First-principles data

Mg2Cd4Se5Te [P1] / hybrid DFT (HSE06) / calculated largest eigenvalue gap in the neighborhood of the Fermi level 1.836 eV / calculated occupied-unoccupied gap 1.836 eV
CuCNS [P63mc] / hybrid DFT (HSE06) / calculated largest eigenvalue gap in the neighborhood of the Fermi level 3.495 eV / calculated occupied-unoccupied gap 3.495 eV; vs measured: band gap 3.6 eV
IrAsTe [P2$_1$3] / DFT (r2SCAN) / calculated largest eigenvalue gap in the neighborhood of the Fermi level 1.081 eV / calculated occupied-unoccupied gap 1.081 eV
w-InN / TPSSh / calculated largest eigenvalue gap in the neighborhood of the Fermi level 0.291 eV / calculated occupied-unoccupied gap 0.291 eV; vs measured: band gap 0.7 eV (approximate)